## Ga3InPSb3 (P1, triclinic)
r²SCAN results
a: 4.285 Å
cell length b: 7.432 Å
unit-cell edge length c: 7.468 Å
density: 5.330 g/cm^3
average nearest-neighbor distance ⟨dNN⟩: 2.544 Å
minimum distance between any two atoms: 2.423 Å

## Ba4Ni (Fdd2), neutral Ba vacancy (14-fold site), 30-atom cell
r²SCAN+rVV10 results
electronic density of states near the Fermi level (within about 0.4 eV): 0.982 states/eV per atom

## PtMn3 (Pm-3m, cubic)
PBEsol results
electronic density of states near the Fermi level (within about 0.2 eV): 1.211 states/eV per atom
⟨vF⟩: 3.556 10⁵ m/s
spin polarization near the Fermi level: 15.87 %
largest atomic spin magnetic moment: 0.538 μ_B
experiment: ordered moment = 3 μB (for Mn, give or take 0.3, at 77 K, by neutron diffraction, on a powder)

## SiSb2Te4 (R-3m, rhombohedral)
r²SCAN+rVV10 results
atomic volume: 30.5 Å³ per atom

## TaTiHf2N (P4/mmm, tetragonal), neutral vacancy on the Ta sublattice, 40-atom cell
optB86b-vdW results
electronic density of states near the Fermi level (within about 0.4 eV): 0.782 states/eV per atom

## AuTiZr2 (110) surface (P4/mmm, tetragonal), 8.8 Å film
PET-OMAD-S (machine-learned potential) results
E_surf: 1.51 J m⁻²

## FrPbCO3F (P-6m2), (11-20) surface, 10.8 Å film
PET-MAD-S 1.6 (machine-learned potential) results
remark: doubtful: the cells may differ in a second way, such as a distortion that only some of them made, so their differences needn't come from the stated change
E_surf: 0.20 J m⁻²

## ordered Zr0.5Ti0.5Sb (P2_1, monoclinic)
PBEsol results
atomic volume: 20.7 Å³ per atom

## La4CaN4 (I4/m, tetragonal)
PET-OMat-S (machine-learned potential) results
formation energy: -1.19 eV atom⁻¹

## KBiSeTe (R3m), (11-20) surface, 8.7 Å film
LDA results
electron affinity (EA): 3.22 eV

## Al8Pd4Sr (C2/m, monoclinic)
r²SCAN results
electronic density of states near the Fermi level (within about 0.4 eV): 0.269 states/eV per atom

## Zn2AgY5 (Fmmm, orthorhombic), neutral vacancy on the Y sublattice (15-fold site), 32-atom cell, from the pure elements
PBEsol results
formation energy: 2.23 eV